{"formula": "TaP", "sg": "I41md", "xc": "r2SCAN", "volume [Å³ per atom]": 15.7}
{"formula": "orthorhombic SbScSe₃", "sg": "No. 62", "xc": "r2SCAN+D4", "volume [Å³ per atom]": 26.4}
{"formula": "cubic Bi₃In₄Sb", "sg": "No. 215", "xc": "r2SCAN+rVV10", "volume [Å³ per atom]": 37.0}
{"formula": "ScZr4AlSi2N", "sg": "C2/m", "xc": "PBEsol", "volume [Å³ per atom]": 17.0}
{"formula": "orthorhombic Ga₂Ge₂Ir₂RuZn", "sg": "No. 34", "xc": "r2SCAN", "volume [Å³ per atom]": 14.9}
{"formula": "monoclinic CaKO₄V", "sg": "No. 14", "xc": "HSE06", "volume [Å³ per atom]": 19.6}
{"formula": "rhombohedral Li₂Sn₂Te₃", "sg": "No. 166", "xc": "r2SCAN+rVV10", "volume [Å³ per atom]": 28.4}
{"formula": "monoclinic LiNiO₂ (lithium nickel oxide)", "sg": "No. 11", "xc": "r2SCAN+U", "volume [Å³ per atom]": 8.4}
{"formula": "L12 TiAl3", "sg": "Pm-3m", "xc": "PBEsol", "volume [Å³ per atom]": 15.4}
{"formula": "trigonal CaPRb₄", "sg": "No. 164", "xc": "r2SCAN", "volume [Å³ per atom]": 66.0}
{"formula": "triclinic Cl₂S₃Sn₂Te", "sg": "No. 1", "xc": "r2SCAN+rVV10", "volume [Å³ per atom]": 29.3}
{"formula": "La2Sc2TeSe5", "sg": "Amm2", "xc": "r2SCAN+D4", "volume [Å³ per atom]": 26.1}
{"formula": "monoclinic N₅Sm₄Ta", "sg": "No. 12", "xc": "r2SCAN", "volume [Å³ per atom]": 14.6}
{"formula": "monoclinic Cs₂GaORbS₂", "sg": "No. 14", "xc": "r2SCAN", "volume [Å³ per atom]": 30.0}
{"formula": "KSnSb", "sg": "P63mc", "experiment": "volume = 35.89 Å³/atom (diffraction)", "xc": "r2SCAN", "volume [Å³ per atom]": 37.1}
{"formula": "monoclinic AsLi₆Pd₅", "sg": "No. 12", "xc": "r2SCAN", "volume [Å³ per atom]": 13.7}